SiTi [I-4m2, #119] by DFT (PBE) → V/N 16.0 A^3/atom
Ge3Si3N8 [P-6, #174] by DFT (PBEsol) → average electron effective mass 0.36 m_e
Ni6BSi2 [P-62m, #189], -0.8% [0001] uniaxial strain by DFT (PBEsol) → V/N 10.0 A^3/atom; vs experimental value: unstrained Ni6BSi2 (P-62m): volume 10.38 Å³/atom (diffraction)
rutile MnF2 [P42/mnm, #136] by DFT (PBEsol) → maximum spin magnetic moment on a single atom 4.517 Bohr magnetons; vs experimental value: ordered moment 5 μB (rutile, for Mn)